First-principles data

Compound, Symmetry, Method, V/N [Å³ per atom], experiment
Zr8B5AsN4, P63/mmc, r2SCAN, 12.6, -
InHoBa2Se5, Cmc21, r2SCAN+rVV10, 29.7, -
AuBi4Te3, R-3m, r2SCAN+D4, 32.8, -
LuTi6C3O6, P-31m, r2SCAN, 11.3, -
TiThLa2O7, Cmcm, HSE06, 13.9, -
AlRuCoSi, P4mm, r2SCAN, 11.9, -
SnPbK2Br2Cl4, P1, r2SCAN+rVV10, 31.6, -
In2Ba3O6, I4/mmm, r2SCAN, 17.4, volume 17.33 Å³/atom (diffraction)
La3SiTe2, I4/mmm, r2SCAN+rVV10, 32.8, -
MoHgO4, C2/c, r2SCAN+D4, 13.6, volume 13.58 Å³/atom (diffraction)
Y7RbTe20, P-1, r2SCAN+rVV10, 31.2, -
PtW, P4/mmm, PBEsol, 15.1, -